Calculated properties

At the r²SCAN+rVV10 level, Fr2PdTe2 in Immm shows a ΔHf of -0.92 eV/atom. According to DFT-r2SCAN, Mg3Rh2Au in P4/mmm has a ΔHf of -0.56 eV/atom. At the DFT-r2SCAN level, Y2VPt3Si4 in P-4m2 shows a ΔHf of -1.07 eV/atom. According to r²SCAN+rVV10, ordered CoSe1.5S0.5 in C2/m has a ΔHf of -0.32 eV/atom. At the DFT-r2SCAN level, YSc2Au6 in C2/m shows a ΔHf of -0.79 eV/atom. According to DFT-r2SCAN, ordered V7W0.5Mo0.5 in Cmmm has a ΔHf of -0.03 eV/atom. According to DFT-r2SCAN, KPdF4 in Cmcm has a ΔHf of -2.08 eV/atom. According to DFT-r2SCAN, ordered PdSe0.5S0.5 in P-4m2 has a ΔHf of -0.40 eV/atom. According to DFT-r2SCAN, Y3O in R-3c has a ΔHf of -1.51 eV/atom. According to DFT-r2SCAN, Ca3Si4 in Immm has a ΔHf of -0.51 eV/atom. When Ca3Si4 (P63/m) is measured, the formation enthalpy is -284.2 kJ/mol (powder, 298 K, Knudsen effusion mass spectrometry and microbalance). According to r²SCAN+rVV10, TlLaMgBr6 in P-31c has a ΔHf of -1.74 eV/atom. At the DFT-r2SCAN level, CaRhSn3 in I4mm shows a ΔHf of -0.50 eV/atom. At the DFT-r2SCAN level, Pd2AgGa8 in C2/m shows a ΔHf of -0.15 eV/atom. According to DFT-r2SCAN, MgZnSi in Pnma has a ΔHf of -0.06 eV/atom. At the r²SCAN+U+rVV10 level, Cs3KMn2Cl8 in P-3m1 shows a ΔHf of -2.00 eV/atom. At the DFT-r2SCAN level, HfTi2Ni2Pd2As4 in Pm shows a ΔHf of -0.78 eV/atom. According to r²SCAN+rVV10, YZrTe4 in P2/m has a ΔHf of -1.14 eV/atom. According to DFT-r2SCAN, LaGaN in Cmcm has a ΔHf of -1.10 eV/atom. According to r²SCAN+rVV10, Ca2CeThP4 in P2/m has a ΔHf of -1.57 eV/atom. According to DFT-r2SCAN, Li3NpSb2Se6 in C2/m has a ΔHf of -1.05 eV/atom. At the r²SCAN+rVV10 level, RbKCd2Cl6 in Cmcm shows a ΔHf of -1.73 eV/atom. At the DFT-r2SCAN level, Ti3Mn2In in P4/mmm shows a ΔHf of -0.17 eV/atom. At the DFT-r2SCAN level, Rh4CuZnGa2 in P4/mmm shows a ΔHf of -0.54 eV/atom. At the DFT-r2SCAN level, RaAg6Se4 in I4/mmm shows a ΔHf of -0.50 eV/atom.